According to r2SCAN+rVV10, BiNiTe [P2$_1$3, #198] has a cell volume per atom of 22.2 Å³/atom.
At the Slack's formula on r2SCAN's elastic constants level, AsN$_9$ [P2$_1$/c, #14] shows a lattice thermal conductivity estimated with the Slack equation at room temperature of 0.2 W/m-K.
According to r²SCAN, the (110) surface plane of Rb$_2$ThMo$_3$O$_{12}$ [C2/c, #15] has an E$_{vac}$ − E$_{VBM}$ of 6.09 eV.
According to r²SCAN, Ta$_4$W$_3$Ru [Im$\bar{3}$m, #229] has a net magnetization of 0.00 μB per atom.
At the HSE06, with r2SCAN's spin-orbit correction level, Ba$_3$ZnO$_4$ [R$\bar{3}$c, #167] shows a computed photodiode band gap of 3.47 eV.
At the r2SCAN+U level, Cu$_3$Mo$_2$O$_9$ [P$\bar{1}$, #2] shows a cell volume per atom of 13.4 Å³/atom. As measured, Cu3Mo2O9 (Pna21) has a volume of 13.74 Å³/atom (diffraction).
At the r²SCAN level, MgSn(BO$_3$)$_2$ [R$\bar{3}$, #148] shows a computed Kane energy at the minimum direct band gap of 2.31 eV.
At the r2SCAN+rVV10 level, Y$_2$ZrO$_5$ [C2/c, #15] shows a formation energy per atom of -3.82 eV/atom.
According to r²SCAN, the (001) surface plane of CaZn$_2$Ge$_2$ [I4/mmm, #139] has a surface energy per unit area of 0.70 J m-2.
According to Boltzmann equation in r2SCAN, Al$_2$MoO$_6$ [P4$_2$/mnm, #136] has a relative coherence contribution to the lattice thermal conductivity at 600 K (BTE, r2SCAN) of 20.65 %, a lattice thermal conductivity anisotropy ratio κ$_{max}$/κ$_{min}$ at 600 K (BTE, r2SCAN) of 1.15, a smallest eigenvalue of the κ$_L$ tensor at 600 K (r2SCAN-BTE) of 5.04 W/m-K, a mean ratio of phonon line width to phonon frequency at 600 K (DFT-BTE, r2SCAN) of 5.03 % and an average lattice thermal conductivity at 600 K (r2SCAN) of 5.55 W/m-K.
According to r²SCAN, YHf3Ir2 [Fmm2] has a density of 13.41 g/cm³, a formation energy with respect to competing phases of 126 meV atom⁻¹, an E$_{coh}$ per atom of 6.95 eV/atom and a total density of states (TDOS) at E$_F$ of 0.74 per eV per atom.
According to r2SCAN+rVV10, Mg$_2$Cd$_3$Se$_5$ [I$\bar{4}$m2, #119] has a lattice thermal conductivity along the most conductive direction at room temperature (BTE, r2SCAN) of 5.23 W/m-K.